Calculated properties

PBEsol predicts that L12 PtFe3 [Pm-3m] has an average DOS within approximately ±0.2 eV of the Fermi level of 1.133 states/eV per atom, an electron spin polarization in an energy window around E_F of -57.41 % and a largest local magnetic moment (spin contribution) of 2.693 μB. Measurements on it find an ordered moment of 2.7 μB (ordered fcc, for Fe).

PBE+D3(BJ) predicts that copper gallium oxide (CuGaO2) [#156] has an average DOS within approximately ±0.4 eV of the Fermi level of 0.386 states/eV per atom, an electron spin polarization in an energy window around E_F of -20.64 % and a largest local magnetic moment (spin contribution) of 0.288 μB.

PBEsol gives O3-potassium chromium disulfide (-1.2% biaxial strain parallel to (0001)) a volume per atom of 19.3 Å³ per atom. As measured, unstrained KCrS2 (R-3m) has a volume of 19.99 Å³/atom (diffraction).

PBE gives VMnO4 [#31] (sheared by +4.5% between the [100] and [001] axes) an average distance from each atom to its closest neighbor of 1.879 Å, a shortest V–neighbor distance in the first coordination shell of 1.862 Å and a largest V–ligand distance in the first coordination shell of 2.016 Å.

MACE-MPA-0 (machine-learned potential) predicts that AlNaTe2 [#140] has a volume per atom of 29.6 Å³ per atom.

PBE gives hcp Tc [P63/mmc] a basal-plane ρλ of 5.659 10⁻¹⁶ Ω m², a ρλ along the c-axis of 3.887 10⁻¹⁶ Ω m², an isotropic Poisson ratio (VRH) of 0.298, a polycrystalline longitudinal sound velocity of 6.594 km/s, a shear sound speed (polycrystalline) of 3.540 km/s and a Debye temperature from elastic constants of 483.6 K. In experiments on Tc (P63/mmc), the Poisson's ratio is 0.309 (hcp, polycrystal, 298 K), the longitudinal speed of sound is 6220 m/s (hcp, polycrystal, 298 K), the transverse speed of sound is 3270 m/s (hcp, polycrystal, 298 K) and the Debye temperature is 422 K (hexagonal).

MACE-MPA-0+D3(BJ) (machine-learned potential) gives K8SeS3 [Pm-3m] a heat of formation of -1.17 eV atom⁻¹.

PBE predicts that Y2InN3 [Immm] has a volume per atom of 14.2 Å³ per atom.